Computed values

crystal, space group, case, experimental value, theory, result
monoclinic DyHO2, P21/m, -, "ordered moment = 9.4 μB (monoclinic, for Dy, 4.2 K)", DFT (r2SCAN), largest on-site spin moment 4.850 μB
monoclinic LuCoGaO4, Cm, external pressure of 12 GPa, -, Hartree-Fock, largest on-site spin moment 2.771 μB
TiMnO3-II, -, -0.8% (0001) biaxial strain, "unstrained TiMnO3 (R3c): ordered moment = 3.9 μB (for Mn, at 2 K, by neutron diffraction)", DFT (PBEsol), largest on-site spin moment 4.029 μB; strain energy 1.386 meV atom⁻¹; average of the two in-plane principal stresses (tension taken as positive) -2.408 GPa
AmOBr, P4/nmm, -, -, rev-vdW-DF2+SOC, largest on-site spin moment 5.605 μB; magnitude of the largest atomic orbital magnetic moment 1.764 μB